DFT results

Crystal	Symmetry	Case	Functional	Remark	Computed band gap [eV]	lab value
InI	Cmcm	at the r2SCAN+rVV10 geometry	PBEsol with ACBN0's U's	-	1.30	-
CsTmCdTe3	Cmcm	at the r2SCAN+rVV10 geometry	PBE0	4f levels left out	2.85	band gap = 2.01 eV (orthorhombic)
Zn3In2S6	P3m1	-	rev-vdW-DF2	-	0.00	band gap = 2.8 eV (optical absorption)
Cd12Ge17B8O58	P-4	-	r2SCANh	-	3.65	Cd12Ge17B8O58 (phase not stated): band gap = 4.27 eV (powder)
CsCeCdSe3	Cmcm	-	HSE06+D3	-	3.17	band gap = 2.4 eV (orthorhombic)
LiN3	C2/m	-	AM05	-	3.69	-
cubic perovskite KMnF3	-	-	RPBE	-	2.90	-
Tl2Hg3Se4	C2/c	-	r2SCAN+D4	-	1.42	optical gap = 1.57 eV (at an unstated temperature)